Computed values

RhZr2Mg (#99), at a pressure of 6 GPa | DFT-LDA | calculated E_gap: 0.00 eV
In2RuFeSc2 (#38), +3.6% [100] uniaxial strain | N12-SX (remark: doubtful: the k-points may have missed a band edge, or a crossing of bands) | calculated E_gap: 0.76 eV
Al2RhRu3Ti2 (#123) | r2SCAN+SOC | average DOS within approximately ±0.2 eV of the Fermi level: 0.290 states/eV per atom
AuLa2Si (#38) | SevenNet-0 (machine-learned potential) | volume: 27.7 Å3/atom
V4Fe3Co3Al2 (I4/mmm) | DFT (PBEsol) | density: 7.283 g/cm3 | mean NN distance: 2.425 Å | a-axis lattice constant: 3.999 Å | c lattice constant: 17.17 Å | average bond length from Fe to its 14 closest atoms: 2.623 Å | average bond length from Co to its 14 closest atoms: 2.622 Å
Al3InZn (#8) | OFR2 | volume: 19.1 Å3/atom
Ga2NAs (#115), +1.5% [110]/[001] shear strain | r2SCAN meta-GGA | frequency of the lowest Γ-point optical mode (negative values denote imaginary frequencies): 68.62 1/cm
Ga2SnSi3O11 (P1) | r2SCAN+D3(BJ) | density: 3.755 g/cm3 | mean NN distance: 1.681 Å | a-axis lattice constant: 5.251 Å | lattice parameter b: 5.289 Å | c lattice constant: 9.429 Å | average of the 5 shortest interatomic distances from the Ga site: 1.922 Å
Mg2Ge2P3Sb (#5) | DFT (PBEsol) (remark: doubtful) | average ε∞: 11.64 | long-wavelength refractive index n∞ averaged over polarisation directions: 3.412
Cd6PtPdSr2 (#38) | PET-OMAD-S (machine-learned potential) | K0: 55 GPa
famatinite Cu3SbS4, under biaxial strain of +2.4% in the (100) plane, other dimensions fixed | r2SCAN meta-GGA | average DOS within approximately ±0.2 eV of the Fermi level: 0.196 states/eV per atom | total energy per atom referenced to zero strain: 10.93 meV/atom | mean biaxial stress (tension positive): 3.548 GPa
Sr2SH2 (I4/mmm) | r2SCAN meta-GGA | formation energy: -1.31 eV per atom
NaSbTe2 (#160) | HSE06 hybrid DFT | formation energy: -0.48 eV per atom
Y4AsP2Se (#10) | r2SCAN+SOC | average DOS within approximately ±0.2 eV of the Fermi level: 0.208 states/eV per atom
K4IClBr2 (#82), under biaxial strain of +1.5% in the (001) plane | evGW0@r2SCAN | calculated smallest direct gap: 7.178 eV
ordered Sb2Se0.5S0.5 (#2) | rVV10 | frequency of the lowest Γ-point optical mode (negative values denote imaginary frequencies): 32.47 1/cm
ordered MgS0.25Se0.75 (#221), +1.6% [110] uniaxial strain | DFT (PBEsol) (remark: doubtful: the k-mesh, or the interpolation on it, may be too coarse) | isotropic average of the lattice thermal conductivity tensor at 300 K: 6.489 W/(m K) | average κL at 300 K (isotopically pure): 6.587 W/(m K)
SnCu2MgTe4 (#82) | HSE06 hybrid DFT | calculated E_gap: 0.71 eV
PtSiO3 (C2/m) | rVV10 | polycrystalline shear modulus in the Voigt-Reuss-Hill approximation: 22.68 GPa | Young's modulus E in the Hill approximation: 59.86 GPa | largest normal-mode wavenumber at the simulation cell's Brillouin-zone center: 849.7 1/cm | Poisson's ratio νH in the Hill approximation: 0.319
RhCuAs (F-43m) | vdW-DF3-opt1 | K0: 157 GPa
NiSi (nickel monosilicide) (#141) | DFT (PBEsol) | calculated E_gap: 0.00 eV [lab value: NiSi (Pnma): band gap 0 eV (a metal, no gap)]
SnZn2Cs2Te4 (#12) | r2SCAN meta-GGA | density: 5.192 g/cm3 | mean NN distance: 2.975 Å | a-axis lattice constant: 17.07 Å | lattice parameter b: 4.541 Å | c lattice constant: 8.959 Å | lattice angle β of the conventional cell: 109.2 deg
Ba3Se2Te (#164) | PBEsol+D3 | volume: 36.7 Å3/atom
NbRu4Mo (P-6m2) | DFT (PBEsol) | (ρλ)_ab: 17.12 10⁻¹⁶ Ω m² | out-of-plane (c-axis) ρλ product: 10.18 10⁻¹⁶ Ω m² | Poisson's ratio νH in the Hill approximation: 0.317 | aggregate compressional wave velocity VP: 6.309 km s⁻¹ | polycrystalline transverse sound velocity: 3.268 km s⁻¹ | Debye temperature ΘD from the average sound velocity: 447.5 K